## C$_{4}$H$_{6}$Cl$_{10}$Si$_{4}$ (P$\bar{1}$), at 2 GPa
r²SCAN+D3(BJ) results
unit-cell parameter a: 5.884 Å
unit-cell parameter b: 7.875 Å
cell length c: 8.650 Å
mass density: 2.200 g cm⁻³
average nearest-neighbor distance: 1.612 Å
distance from hydrogen to the closest atom in its first coordination shell: 1.092 Å
measured: C4H6Cl10Si4 (P-1): a = 6.19, b = 8.397, c = 9.041 Å (single crystal, 293 K, single-crystal X-ray diffraction, on the paper's own axes)

## ordered MoReS$_{0.5}$Se$_{3.5}$ (Cm), +0.8% uniaxial strain along [001]
r²SCAN+D3(BJ) results
unit-cell parameter a: 26.50 Å
unit-cell parameter b: 3.211 Å
cell length c: 5.824 Å
mass density: 7.892 g cm⁻³
average nearest-neighbor distance: 2.479 Å
distance from sulfur to the closest atom in its first coordination shell: 2.348 Å

## ordered Hf$_{0.25}$Zr$_{0.25}$Ti$_{0.5}$O$_{2}$ (Pm)
r²SCAN results
unit-cell parameter a: 6.185 Å
unit-cell parameter b: 3.619 Å
cell length c: 6.721 Å
mass density: 5.971 g cm⁻³
average nearest-neighbor distance: 1.906 Å
cell angle beta (conventional cell): 114.2 degrees

## HfZn3Ga3 (R-3m)
r²SCAN results
unit-cell parameter a: 5.503 Å
cell length c: 14.18 Å
mass density: 7.821 g cm⁻³
average nearest-neighbor distance: 2.751 Å
distance from hafnium to the closest atom in its first coordination shell: 2.751 Å
maximum first-shell Hf–neighbour separation r$_{max}$: 2.848 Å

## ordered Hf$_{0.8}$Ti$_{0.2}$SSe (P3m1), +2% biaxial strain in the (0001) plane
r²SCAN+D3(BJ) results
unit-cell parameter a: 3.727 Å
cell length c: 29.77 Å
mass density: 6.108 g cm⁻³
average nearest-neighbor distance: 2.585 Å
distance from selenium to the closest atom in its first coordination shell: 2.620 Å
maximum first-shell Se–neighbour separation r$_{max}$: 2.675 Å

## V$_{2}$FePt$_{5}$ (Cmmm)
PBEsol results
remark: doubtful
unit-cell parameter a: 5.385 Å
unit-cell parameter b: 7.696 Å
cell length c: 5.403 Å
mass density: 16.81 g cm⁻³
average nearest-neighbor distance: 2.671 Å

## Sc$_{5}$Ag$_{4}$Zn (P4/mmm), -1.5% uniaxial strain along [110]
r²SCAN results
unit-cell parameter a: 3.353 Å
cell length c: 17.37 Å
mass density: 6.138 g cm⁻³
average nearest-neighbor distance: 2.916 Å
distance from zinc to the closest atom in its first coordination shell: 2.868 Å
maximum first-shell Zn–neighbour separation r$_{max}$: 2.895 Å

## PtN2 (Pa-3)
HSE06 results
unit-cell parameter a: 4.783 Å
mass density: 13.54 g cm⁻³
average nearest-neighbor distance: 1.632 Å
distance from nitrogen to the closest atom in its first coordination shell: 1.414 Å
maximum first-shell N–neighbour separation r$_{max}$: 1.414 Å
measured: a = 4.804 Å (synchrotron X-ray diffraction)

## MnGaGe (P4/nmm)
PBEsol results
unit-cell parameter a: 3.879 Å
cell length c: 5.752 Å
mass density: 7.569 g cm⁻³
average nearest-neighbor distance: 2.488 Å
distance from germanium to the closest atom in its first coordination shell: 2.478 Å
maximum first-shell Ge–neighbour separation r$_{max}$: 2.745 Å
measured: a = 3.966, c = 5.885 Å

## Sc3AlO (Pm-3m), +1.5% biaxial strain in the (111) plane
r²SCAN results
unit-cell parameter a: 4.413 Å
mass density: 3.438 g cm⁻³
average nearest-neighbor distance: 2.384 Å
distance from oxygen to the closest atom in its first coordination shell: 2.206 Å
maximum first-shell O–neighbour separation r$_{max}$: 2.206 Å
out-of-plane strain ε$_{⊥}$ for the (111) orientation: -0.831 %

## BeCu$_{4}$S$_{5}$ (R3m), -0.5% biaxial strain in the (11-20) plane
r²SCAN results
unit-cell parameter a: 3.567 Å
cell length c: 44.92 Å
mass density: 4.239 g cm⁻³
average nearest-neighbor distance: 2.190 Å
distance from sulfur to the closest atom in its first coordination shell: 2.112 Å
maximum first-shell S–neighbour separation r$_{max}$: 2.282 Å

## Co4AuGa5 (P4/mmm)
r²SCAN results
unit-cell parameter a: 2.858 Å
cell length c: 15.48 Å
mass density: 10.26 g cm⁻³
average nearest-neighbor distance: 2.502 Å